{"compound": "Bi3CoRh4La2", "space_group": "P-4m2", "method": "DFT-PBEsol", "θD^el [K]": 196.5}
{"compound": "Os2O2BrCl3", "space_group": "C2", "method": "rev-vdW-DF2", "mean density of states in a window of roughly ±0.2 eV centred on EF [states/eV per atom]": 0.267}
{"compound": "VTlF6", "space_group": "R-3", "method": "DFT (r2SCAN)", "mean atomic volume [A^3/atom]": 15.9}
{"compound": "Fe5Co2Pd", "space_group": "I-4m2", "system": "+1.5% biaxial strain in the (001) plane", "method": "DFT-PBEsol", "mean atomic volume [A^3/atom]": 11.8}
{"compound": "Ge2Sn3S2Se8", "space_group": "P3m1", "method": "HSE06+D3", "computed energy band gap [eV]": 0.62}
{"compound": "cubic NiLaO3", "experiment": "NiLaO3 (R-3c): volume = 11.25 Å³/atom (diffraction)", "method": "DFT-PBEsol", "mean atomic volume [A^3/atom]": 10.8}
{"compound": "Cu2PbSe2Te", "space_group": "Imm2", "method": "rev-vdW-DF2", "mean density of states in a window of roughly ±0.2 eV centred on EF [states/eV per atom]": 0.625}
{"compound": "YbI2", "space_group": "Pnnm", "method": "MS-PBEl", "mean atomic volume [A^3/atom]": 42.8}
{"compound": "In3Hg2Li3Se8", "space_group": "P-4", "method": "SCAN", "hole effective mass (harmonic mean over directions) [m₀]": 0.394}
{"compound": "In2Cu3SnSb3", "space_group": "Cm", "system": "-1.5% uniaxial strain along [010]", "method": "DFT (r2SCAN)", "a [angstrom]": 15.38, "lattice parameter b [angstrom]": 4.411, "cell parameter along the c axis [angstrom]": 6.429, "ρ [g/cm3]": 7.446, "nearest-neighbor distance averaged over all atoms [angstrom]": 2.751, "distance from Cu to its farthest first-shell neighbor [angstrom]": 2.976}
{"compound": "Ti3Co2NiSi3", "space_group": "Amm2", "method": "DFT-PBEsol", "reflectance at 589 nm [%]": 55.75, "index of refraction n for 589 nm light": 3.519, "absorption index k at 589 nm": 3.375, "index of refraction n for 193 nm light": 1.949, "absorption index k at 193 nm": 2.077}
{"compound": "ZnS", "space_group": "P63/mmc", "experiment": "ZnS (sphalerite, F-43m): band gap = 3.7 eV (0 K)", "method": "hybrid DFT (HSE06)", "computed energy band gap [eV]": 2.42}
{"compound": "AlCaCuSe3", "space_group": "Cm", "method": "DFT-PBEsol", "me* [m₀]": 0.18}
{"compound": "Sb2Te3", "space_group": "R-3c", "experiment": "Sb2Te3 (rhombohedral, R-3m): formation enthalpy = -56.5 kJ/mol (298 K)", "method": "r²SCAN+rVV10", "remark": "doubtful: it includes the strain energy of another functional's geometry", "enthalpy of formation [eV atom⁻¹]": -0.01}
{"compound": "C6H6In2F2Se4", "space_group": "P-1", "system": "1 GPa", "method": "DFT (LDA)", "me* [m₀]": 0.61}
{"compound": "SrZn2PbTe4", "space_group": "P2/m", "method": "TASK", "remark": "doubtful: the gap is so narrow that the bands may be inverted", "me* [m₀]": 0.15}
{"compound": "InAuGeSe4", "space_group": "I-4", "method": "PET-OMat-S (machine-learned potential)", "frequency of the lowest Γ-point optical mode (negative values denote imaginary frequencies) [cm⁻¹]": 35.11}
{"compound": "BiInS2", "space_group": "C2/m", "system": "1.5 GPa", "method": "DFT-PBEsol", "mean density of states in a window of roughly ±0.2 eV centred on EF [states/eV per atom]": 0.137}
{"compound": "TaV2W2Si10", "space_group": "I4/mmm", "method": "MACE-MPA-0 (machine-learned potential)", "B0 [GPa]": 236}
{"compound": "C16H4F6P2Se2", "space_group": "P-1", "system": "at 3 GPa", "method": "r²SCAN+D3(BJ)", "remark": "doubtful: the cell isn't fully relaxed", "computed energy band gap [eV]": 1.13}
{"compound": "CaF2", "space_group": "Fm-3m", "system": "+1% uniaxial strain along [111], other dimensions held", "method": "TASK", "me* [m₀]": 2.24}
{"compound": "C2Cl4N3P", "space_group": "Cmcm", "system": "0.5 GPa", "method": "DFT (LDA)", "me* [m₀]": 2.69}
{"compound": "Rh2NiCuAl4", "space_group": "Amm2", "system": "at 5 GPa", "method": "DFT (r2SCAN)", "a [angstrom]": 4.172, "lattice parameter b [angstrom]": 5.692, "cell parameter along the c axis [angstrom]": 8.431, "ρ [g/cm3]": 7.232, "nearest-neighbor distance averaged over all atoms [angstrom]": 2.507, "minimum distance from Cu to its nearest neighbors [angstrom]": 2.505}
{"compound": "Sn2NbS6", "space_group": "R-3", "method": "DFT (r2SCAN)", "mean density of states in a window of roughly ±0.2 eV centred on EF [states/eV per atom]": 0.254}